Simulation summary

LiMgO4V in Cmcm was studied in r²SCAN+D3(BJ)-ATM, where its static dielectric constant ε0 equals 8.8. In the lab, it shows a static permittivity of 9.1 (microwave dielectric measurement).

Within PBEsol, C2SiZr in P3m1 (remark: doubtful) is found to have a static dielectric constant ε0 of 22.4.